Calculated properties

Calculations on ordered GaP₀.₂₅As₀.₇₅ in Amm2 with DFT-LDA yield a calculated largest spacing between adjacent energy levels near the Fermi level of 0.589 eV and a calculated energy separation between the highest filled and lowest empty states of 0.589 eV. Experimentally, GaP0.25As0.75 (alloy, F-43m) has a band gap of 1.72 eV (film, photoluminescence).
With HSE06 hybrid DFT, we obtain for neutral Ga on the P site (Ga_{P}) (next to 4 Al) in ordered Ga₀.₄Al₀.₆P₀.₆Sb₀.₄ in Imm2 (30-atom host supercell) (remark: doubtful) a calculated largest spacing between adjacent energy levels near the Fermi level of 0.624 eV, a total spin magnetic moment of the cell of 0.500 Bohr magnetons and a highest spin moment of any atom of 0.070 Bohr magnetons.
With GGA-PBEsol, we obtain for neutral Al on the Zn site (Al_{Zn}) (site 2 of 3) in ScZn₃AlO₆ in R3m (33-atom host supercell) a calculated largest spacing between adjacent energy levels near the Fermi level of 2.053 eV and a calculated energy separation between the highest filled and lowest empty states of 0.000 eV.
Calculations on TaSe₂H in R3m with TPSS yield a calculated largest spacing between adjacent energy levels near the Fermi level of 1.688 eV and a calculated energy separation between the highest filled and lowest empty states of 1.688 eV.
With HISS, we obtain for PbCd₂Te₃ in Pmn2₁ a calculated largest spacing between adjacent energy levels near the Fermi level of 1.964 eV and a calculated energy separation between the highest filled and lowest empty states of 1.964 eV.
With r2SCAN+rVV10, we obtain for substitutional Cl on the O site (Cl_{O}) (5-fold site) in Na₂AuCoO₄ in Amm2 (1 out of 16) (remark: not the ground state) a calculated largest spacing between adjacent energy levels near the Fermi level of 0.886 eV and a calculated energy separation between the highest filled and lowest empty states of 0.886 eV.
Calculations on MgMnIn4S8 in R3m with HISS (remark: not the ground state) yield a calculated largest spacing between adjacent energy levels near the Fermi level of 1.630 eV, a calculated energy separation between the highest filled and lowest empty states of 1.630 eV and a highest spin moment of any atom of 4.592 Bohr magnetons.
Calculations on ordered Sc₀.₅Al₀.₅N in R3m with HSE06 hybrid DFT yield a calculated largest spacing between adjacent energy levels near the Fermi level of 3.953 eV and a calculated energy separation between the highest filled and lowest empty states of 3.953 eV.
Calculations on substitutional Ge on the Si site (Ge_{Si}) (site 2 of 2) in LuSi₂NbO₈ in I4̄ (1 out of 8) with HSE06 hybrid DFT yield a calculated largest spacing between adjacent energy levels near the Fermi level of 4.213 eV and a calculated energy separation between the highest filled and lowest empty states of 4.213 eV.
With HSE06 hybrid DFT, we obtain for substitutional Zr on the Nb site (Zr_{Nb}) in tin niobate in C2/c (25% Zr substitution) a calculated largest spacing between adjacent energy levels near the Fermi level of 1.192 eV, a calculated energy separation between the highest filled and lowest empty states of 0.877 eV, a total spin magnetic moment of the cell of 1 Bohr magnetons and a highest spin moment of any atom of 0.163 Bohr magnetons. In experiments on undoped SnNb2O6 (C2/c), the optical gap is 2.33 eV (roughly, with about 2.45 eV in most powders from a flux, at an unstated temperature, by diffuse reflectance).
Calculations on ordered Ba₀.₂₅Sr₀.₇₅TiO₃ in P4/mmm with r2SCAN50+SOC yield a calculated largest spacing between adjacent energy levels near the Fermi level of 6.749 eV and a calculated energy separation between the highest filled and lowest empty states of 6.749 eV. When Ba0.25Sr0.75TiO3 (alloy, Pm-3m) is measured, the band gap is 3.4 eV (film, UV-vis spectrophotometry).
With HLE17, we obtain for neutral Se on the Nb site (Se_{Nb}) in Na₃NbS₂Se₂ in Fmm2 (32-atom host supercell) a calculated largest spacing between adjacent energy levels near the Fermi level of 0.950 eV and a calculated energy separation between the highest filled and lowest empty states of 0.758 eV.
With AM05, we obtain for substitutional Bi on the S site (Bi_{S}) in indium(II) sulfide in Pnnm (1 out of 16) a calculated largest spacing between adjacent energy levels near the Fermi level of 0.683 eV and a calculated energy separation between the highest filled and lowest empty states of 0.000 eV. Measurements on undoped InS (Pnnm) find a band gap of 1.9 eV (single crystal, 300 K, optical measurements).
Calculations on substitutional Pt on the vanadium site (Pt_{V}) in alpha-trizinc divanadate (1 out of 4) with HSE06 hybrid DFT yield a calculated largest spacing between adjacent energy levels near the Fermi level of 2.179 eV, a calculated energy separation between the highest filled and lowest empty states of 2.179 eV, a total spin magnetic moment of the cell of 1 Bohr magnetons and a highest spin moment of any atom of 0.375 Bohr magnetons. In the lab, undoped Zn3V2O8 (Cmce) shows a band gap of 2.96 eV (powder, UV-vis absorption edge with integrating sphere).
With CAM-B3LYP, we obtain for substitutional Ag on the Zn site (Ag_{Zn}) (site 6 of 6) in zinc monoxide in P3m1 (5.56% Ag substitution) (remark: doubtful) a calculated largest spacing between adjacent energy levels near the Fermi level of 3.140 eV. When undoped ZnO (hexagonal, P63mc) is measured, the band gap is 3.3 eV.
With HSE06 hybrid DFT, we obtain for substitutional Ti on the Ga site (Ti_{Ga}) in ordered Sc₀.₂₅Ga₀.₅Al₀.₂₅N in Cmmm (1 out of 8) (remark: doubtful: a hybrid seldom loses a moment, so this one has probably kept a false state from its start) a calculated largest spacing between adjacent energy levels near the Fermi level of 2.293 eV, a calculated energy separation between the highest filled and lowest empty states of 0.000 eV, a total spin magnetic moment of the cell of 0.000 Bohr magnetons and a highest spin moment of any atom of 0.000 Bohr magnetons.
With DD-RSH-CAM, we obtain for Sb substituting for Bi in UBi2O6 in P-3m1 (1 in 8) a calculated largest spacing between adjacent energy levels near the Fermi level of 3.125 eV and a calculated energy separation between the highest filled and lowest empty states of 3.125 eV.
With rev-vdW-DF2, we obtain for a neutral S vacancy (V_{S}) (site 6 of 7) in In₂Sn₃S₇ in P2₁/m (48-atom host supercell) a calculated largest spacing between adjacent energy levels near the Fermi level of 0.252 eV and a calculated energy separation between the highest filled and lowest empty states of 0.000 eV.
With GGA-PBEsol, we obtain for substitutional Bi on the Te site (Bi_{Te}) (next to 1 La, 3 Na and 2 Sb) in Na₂LaSbTe₄ in P2/m (1 out of 16) (remark: doubtful: the moment doesn't fit the electron count, so bands are partly filled on this k-mesh) a calculated largest spacing between adjacent energy levels near the Fermi level of 0.824 eV and a calculated energy separation between the highest filled and lowest empty states of 0.000 eV.
Calculations on theta-aluminium oxide with evGW@r2SCAN yield a calculated largest spacing between adjacent energy levels near the Fermi level of 8.556 eV and a calculated energy separation between the highest filled and lowest empty states of 8.556 eV. Experimentally, Al2O3 (C2/m) has a band gap of 7.4 eV (θ).
Calculations on Ba₆S₅Te in C2/m with SOGGA11-X yield a calculated largest spacing between adjacent energy levels near the Fermi level of 4.566 eV and a calculated energy separation between the highest filled and lowest empty states of 4.566 eV.
Calculations on substitutional Nb on the Ca site (Nb_{Ca}) in fluorite calcium difluoride (12.5% Nb substitution) with DFT-LDA yield a calculated largest spacing between adjacent energy levels near the Fermi level of 6.472 eV. As measured, undoped CaF2 (fluorite, Fm-3m) has a band gap of 12.0 eV.
Calculations on ordered Na₂AgP₀.₅Sb₀.₅ in Amm2 with AM05 yield a calculated largest spacing between adjacent energy levels near the Fermi level of 0.622 eV and a calculated energy separation between the highest filled and lowest empty states of 0.622 eV.
Calculations on substitutional Al on the Ga site (Al_{Ga}) (site 8 of 8) in ordered GaAs₀.₈₇₅Sb₀.₁₂₅ in P3m1 (4.17% Al substitution) with B3LYP (remark: doubtful: the cell isn't fully relaxed) yield a calculated largest spacing between adjacent energy levels near the Fermi level of 0.437 eV and a calculated energy separation between the highest filled and lowest empty states of 0.437 eV.